Simulation summary

With DFT (PBEsol), we obtain for Ca3SiO5 in No. 215 an average volume per atom of 13 A^3/atom. In experiments on Ca3SiO5 (Cm), the volume is 13.36 Å³/atom (diffraction). With PET-OMat-S+D3(BJ) (machine-learned potential), we obtain for ordered SrS0.5Se0.5 in No. 123 ((110)-plane biaxial strain: -2.25%) an average volume per atom of 27 A^3/atom. Calculations on BaRh3Ge2 in No. 191 with r2SCAN meta-GGA yield an average volume per atom of 18 A^3/atom. Calculations on GaAl2PSb2 in No. 44 with DFT (PBEsol) yield an average volume per atom of 26 A^3/atom. With PET-OMat-S (machine-learned potential), we obtain for CoAg4Sn in C2/m an average volume per atom of 18 A^3/atom. Calculations on Y6Zn4AlGa in No. 12 with r2SCAN meta-GGA yield an average volume per atom of 23 A^3/atom. With PET-OMAD-S (machine-learned potential), we obtain for RbTlS in No. 160 an average volume per atom of 33 A^3/atom. With r²SCAN+SOC, we obtain for HfTiSi in No. 129 (+0.8% strain applied along the [110] axis) an average volume per atom of 17 A^3/atom.